Calculated properties

Task: estimate the PBEsol result for YAl2Si2 in P-3m1.
Answer: V/N 19.6 Å³/atom
As measured, it has a volume of 20.06 Å³/atom (diffraction).

Q: What does r²SCAN give for orthorhombic Ti3CoPd2Ge3 in Amm2, orthorhombic?
A: The V/N is 14.9 Å³/atom.

Task: estimate the r²SCAN result for tetragonal NaTlSe2 in I-4m2, tetragonal.
Answer: V/N 26.2 Å³/atom

Task: estimate the LAK result for wurtzite AlP in P63mc.
Answer: V/N 20.8 Å³/atom

Q: What does PET-OMat-S (machine-learned potential) give for TaV3O8 in Cmmm (-1.6% biaxial strain in the (100) plane)?
A: The V/N is 10.6 Å³/atom.

Q: What does MACE-MPA-0 (machine-learned potential) give for tetragonal Mn2Ni3Au3 in P-4m2, tetragonal?
A: The V/N is 14.4 Å³/atom.

Task: estimate the rev-vdW-DF2 result for monoclinic TaNb2ReS8 in P2/m, monoclinic.
Answer: V/N 18.9 Å³/atom

Q: What does LDA give for hexagonal Ca3FeN3 in P63/m, hexagonal?
A: The V/N is 14.8 Å³/atom.

Q: What does PET-OMat-S (machine-learned potential) give for In2PAs in P-4m2 (+2.25% uniaxial strain along [001])?
A: The V/N is 28.2 Å³/atom.

Task: estimate the r²SCAN result for hexagonal lithium phosphide in P63/mmc, hexagonal (+1% biaxial strain in the (0001) plane).
Answer: V/N 14.9 Å³/atom
Experiment gives unstrained Li3P (P63/mmc) a volume of 14.63 Å³/atom (167 K, diffraction).

Task: estimate the MACE-MPA-0 (machine-learned potential) result for orthorhombic MgAs2O5 in Cmcm, orthorhombic.
Answer: V/N 12.3 Å³/atom

Task: estimate the PBEsol result for TiRu2In in P4/mmm.
Answer: V/N 15.1 Å³/atom

Task: estimate the PBEsol result for hexagonal LaOs3Si2 in P6/mmm, hexagonal.
Answer: V/N 16.6 Å³/atom

Task: estimate the rigid-ion Morse (force field) result for tetragonal ordered Zr0.5Ti0.5O2 in P-4m2, tetragonal.
Answer: V/N 11.3 Å³/atom

Task: estimate the RPBE result for monoclinic ordered Sn0.5Si2.5C in Cm, monoclinic (+3% biaxial strain in the (001) plane).
Answer: V/N 17.6 Å³/atom

Q: What does r²SCAN give for cubic Na6SbAsO8 in P23, cubic?
A: The V/N is 14.3 Å³/atom.